Simulation summary

* Ca3Mg6Sb2PAs3 (P31m): TPSS hole effective mass (harmonic mean over directions) 0.265 m_e
* Cd2SSe, nanosheet: LDA (remark: doubtful) ionization potential (IP) 4.98 eV
* tetragonal Bi5GeS4 (I4/m): r²SCAN-L calculated E_g 0.00 eV
* orthorhombic PbNb5 (Cmmm): AM05 electronic density of states near the Fermi level (within about 0.2 eV) 0.861 states/eV per atom
* Zn4TeSSe2 (Cm): r2SCAN heat of formation -0.78 eV atom⁻¹
* tetragonal LuBaTe2F (P4/mmm): r2SCAN arithmetic mean of the Voigt and Reuss shear moduli 29.66 GPa, aggregate Young's modulus Y (VRH) 74.42 GPa, elastic tensor component C11 106.8 GPa, elastic tensor component C12 25.83 GPa, elastic tensor component C13 12.91 GPa
* SnGeSi7C3 (Cm), -1.5% biaxial strain in the (001) plane: PET-OMat-S (machine-learned potential) mean atomic volume 15.6 Å³/atom
* tetragonal Li5PO (P4/mmm): r2SCAN calculated E_g 0.98 eV
* rhombohedral Hg2Mg2SeTe3 (R3m): HSE06 calculated minimum direct band gap 0.406 eV
* trigonal Sr2CN2H2 (P-3m1): rev-vdW-DF2 mean atomic volume 16.8 Å³/atom
* cubic rubidium thioarsenate (Rb3AsS4) (I-43m): r²SCAN+D3(BJ)-ATM effective mass of electrons 0.84 m_e
* tetragonal AgCuB2Se4 (I-4), (001) plane strained biaxially by +0.5%: r2SCAN calculated E_g 1.97 eV
* monoclinic Ag3PdZn (Cm): HSEsol calculated E_g 0.00 eV
* tetragonal Al9NiRu2Ti4 (P4mm): r2SCAN heat of formation -0.47 eV atom⁻¹
* rhombohedral Sc3InN4 (R3m), (0001) plane strained biaxially by +2.4%: r2SCAN hole effective mass (harmonic mean over directions) 0.667 m_e, ΔE vs. the undeformed cell 13.52 meV/atom, mean in-plane stress σ_∥ (positive = tensile) 6.125 GPa
* Pt8Pb (I4/mmm): PBEsol mean atomic volume 15.8 Å³/atom
* trigonal lithium hexafluorostannate (Li2SnF6) (P321), (10-10) plane strained biaxially by +1%: GW (G0W0@PBEsol) calculated E_g 9.61 eV
* YAB (Al3YB4O12) (R32), pressurized to 8 GPa: HSE06 lattice parameter a 9.198 Å, length of lattice vector c 7.077 Å, crystal density 3.892 g/cm3, avg. NN distance r_NN 1.480 Å, shortest B–neighbor distance in the first coordination shell 1.358 Å, maximum first-shell bond length around boron 1.371 Å; vs measured: Al3YB4O12 (huntite type, R32) at ambient pressure: density 3.72 g/cm³ (single crystal); Al3YB4O12 (huntite, R32) at ambient pressure: a = 9.288, c = 7.226 Å
* cubic Cd3Nb (Pm-3m): WC mean atomic volume 19.0 Å³/atom; vs measured: volume 18.72 Å³/atom (diffraction)
* orthorhombic Hg2Cd2MgTe5 (Imm2): PBEsol heat of formation -0.37 eV atom⁻¹
* orthorhombic Hf2ScAs (Cmcm): LDA (VWN) electronic density of states near the Fermi level (within about 0.2 eV) 0.934 states/eV per atom
* triclinic C9H3BCl4F2N2 (P-1), pressurized to 1.5 GPa: HISS effective mass of electrons 2.14 m_e
* tetragonal Ir3MoHf4 (I4/mmm): r2SCAN incompressibility 213 GPa
* hexagonal Cr5Ge3C (P6_3/mcm): PBEsol mean atomic volume 11.6 Å³/atom
* monoclinic orthophosphoric acid (H3PO4) (Cm), pressurized to 1 GPa: rev-vdW-DF2 mean atomic volume 8.7 Å³/atom; vs measured: H3PO4 (P212121) at ambient pressure: volume 8.41 Å³/atom (295 K, diffraction)
* trigonal VTiCSi (P-3m1), uniaxial [0001] strain of -2.4%: HSE12s electronic density of states near the Fermi level (within about 0.2 eV) 0.316 states/eV per atom, ΔE vs. the undeformed cell 6.488 meV/atom, σ_uniaxial (tensile > 0) -7.490 GPa
* cubic Lu3S4 (I-43d): HSE06 calculated E_g 0.00 eV
* cubic GaAl3 (Pm-3m): PBEsol (remark: doubtful) electronic density of states near the Fermi level (within about 0.2 eV) 0.387 states/eV per atom
* orthorhombic InCuAg2S4 (Ama2): vdW-DF-cx calculated E_g 0.00 eV
* orthorhombic AlTa5 (Cmmm), uniaxial [010] strain of +2.25%: r²SCAN-L electronic density of states near the Fermi level (within about 0.2 eV) 0.998 states/eV per atom
* tetragonal CuPt12Re3 (P4/mmm), +3% shear deformation between [001] and [100]: PBEsol electronic density of states near the Fermi level (within about 0.4 eV) 1.141 states/eV per atom, ΔE vs. the undeformed cell 5.678 meV/atom, τ_shear 4.147 GPa
* monoclinic Sn6Ni3CoY (Cm), (001) plane strained biaxially by -1%: r2SCAN mean atomic volume 19.1 Å³/atom